Calculated properties

Within PBE+D3(BJ), a sheet of BiSbSeTe2 (C2/m) (1 layer) is found to have a computed Eg (direct) of 1.098 eV.

LuAlO3 (Cm) was studied in LAK, where its computed max. energy gap near EF equals 4.324 eV and its computed E_LUMO − E_HOMO equals 4.324 eV.

FeAl (iron monoaluminide) (Pm3̄m) was studied in DFT (PBE), where its electronic DOS in a window of about ±0.2 eV centered on the Fermi energy equals 1.062 states/eV per atom, its Fermi velocity averaged over the Fermi surface equals 3.231 10⁵ m/s, its spin polarisation of the electronic states near the Fermi level equals -73.78 % and its largest atomic spin magnetic moment equals 0.738 Bohr magnetons. Experiment gives FeAl (Pm-3m) an ordered moment of 0 μB (for Fe).

TaMnGe₄(100) surface (C2/m) (d_slab = 16.5 Å) was studied in DFT (PBEsol), where its vacuum work function equals 4.57 eV.

Within PET-MAD-S 1.6 (machine-learned potential), ordered Al₀.₂₅In₀.₇₅P₀.₅Sb₀.₅ (Cm) is found to have an arithmetic mean of the Voigt and Reuss shear moduli of 26.70 GPa, a modulus of elasticity (Hill average) of 68.86 GPa, a frequency of the highest optical mode at Γ in the computed cell of 388.9 cm-1, an E_mix (ref. In₂PSb and Al₂PSb, both Cm) of 11.80 meV atom⁻¹, a Hill-averaged Poisson ratio of 0.289 and a calculated Vickers hardness (empirical relation) of 4.032 GPa.

B on the C site (site 2 of 2) in Hf₄C₃N (R3̄m) (1-in-12 replacement) was studied in DFT (r2SCAN) (remark: doubtful), where its substitution energy E_sub equals 1.36 eV.

Within TPSS, zincblende gallium nitride (F4̄3m) is found to have a computed max. energy gap near EF of 1.691 eV and a computed E_LUMO − E_HOMO of 1.691 eV. In experiments on it, the band gap is 3.3 eV (zincblende, 0 K).

Within DFT (PBE), Ti₉WGe₆ (Amm2) is found to have an a-axis length of 5.185 angstrom, a lattice constant b of 12.92 angstrom and a cell parameter along the c axis of 7.675 angstrom.

The (010) surface of Rb2Pd3Se4 (Fddd) (5.5 Å film) was studied in PET-OMAD-S (machine-learned potential), where its γ_surf equals 0.66 J m⁻².

CrFeSeTe(112̄0) surface (P3m1) (d_slab = 3.9 Å) was studied in DFT (PBEsol), where its electronic DOS in a window of about ±0.2 eV centered on the Fermi energy equals 1.140 states/eV per atom, its spin polarisation of the electronic states near the Fermi level equals -29.41 % and its largest atomic spin magnetic moment equals 2.467 Bohr magnetons.

The (001) surface of epsilon-FeSi (P213) (11.1 Å film) was studied in DFT (PBEsol) (remark: doubtful), where its average nearest-neighbour interatomic distance equals 2.269 angstrom, its film thickness measured between the outermost atomic centers equals 9.535 angstrom and its smallest interatomic separation equals 2.250 angstrom.

Within SevenNet-0 (machine-learned potential), Ni₂GaAl₂(112̄0) surface (P3m1) (d_slab = 4.0 Å) is found to have a γ_surf of 1.24 J m⁻².

The neutral O interstitial in B₂AsSb (P4̄m2) (simulation box of 32 atoms) was studied in HSE06@PBE, where its computed max. energy gap near EF equals 1.232 eV and its computed E_LUMO − E_HOMO equals 1.232 eV.

MnP-type palladium monosilicide(100) surface (Pnma) (d_slab = 8.3 Å) was studied in DFT (PBEsol), where its electronic DOS in a window of about ±0.2 eV centered on the Fermi energy equals 0.386 states/eV per atom.

Within LAK, InGaAlN₃ (Cm) is found to have an effective mass of electrons of 0.20 m₀.

ordered Cs₀.₅Rb₀.₅MgCl₃ (P6̄m2) was studied in DFT-LDA (remark: doubtful: it includes the strain energy of another functional's geometry), where its heat of formation equals -2.13 eV atom⁻¹.